DFT results

Calculations on Ho$_8$Os$_6$Ir$_{18}$B$_5$ in Pm$\bar{3}$m, no. 221 with DFT-r2SCAN yield a volume of 15.1 Å³ per atom. With DFT-r2SCAN, we obtain for HfTi$_2$O$_6$ in Pbcn, no. 60 a volume of 10.5 Å³ per atom. With r2SCAN+U, we obtain for InTiIrO$_5$ in Pnma, no. 62 a volume of 11.2 Å³ per atom. With r2SCAN+rVV10, we obtain for AuRhGe$_2$S$_6$ in R$\bar{3}$m, no. 166 a volume of 20.5 Å³ per atom. Calculations on Sc$_3$AlN$_4$ in Cmc2$_1$, no. 36 with DFT-r2SCAN yield a volume of 11.1 Å³ per atom. Calculations on Ba$_4$LaNi$_3$O$_{12}$ in R$\bar{3}$m, no. 166 with DFT-r2SCAN yield a volume of 14.0 Å³ per atom. With r2SCAN+U, we obtain for Cu$_4$Mn$_3$FeIn$_8$O$_{20}$ in Pmm2, no. 25 a volume of 12.7 Å³ per atom. Calculations on Ga$_2$GeSb in I$\bar{4}$2d, no. 122 with DFT-r2SCAN yield a volume of 25.8 Å³ per atom. Calculations on HfTi$_2$N$_4$ in Cmcm, no. 63 with DFT-r2SCAN yield a volume of 10.3 Å³ per atom. Calculations on bismuth sesquioxide (Bi$_2$O$_3$) in R3, no. 146 with DFT-r2SCAN yield a volume of 19.9 Å³ per atom. Experimentally, Bi2O3 (P-421c) has a volume of 16.91 Å³/atom (diffraction). Calculations on Y$_2$TiO$_5$(O$_2$) in P2$_1$/m, no. 11 with r2SCAN+rVV10 yield a volume of 14.3 Å³ per atom. Calculations on Sc$_2$Te$_2$Se in Fddd, no. 70 with r2SCAN+rVV10 yield a volume of 27.6 Å³ per atom. Calculations on Ca$_5$As$_8$ in C2/m, no. 12 with DFT-r2SCAN yield a volume of 25.4 Å³ per atom. With DFT-HSE06, we obtain for CsCoO$_2$ in I$\bar{4}$2d, no. 122 a volume of 17.8 Å³ per atom. Calculations on Mn$_3$Fe$_8$O$_{16}$ in P2, no. 3 with r2SCAN+U yield a volume of 11.0 Å³ per atom. Calculations on LiBe4N3 in P21 with DFT-r2SCAN yield a volume of 7.4 Å³ per atom.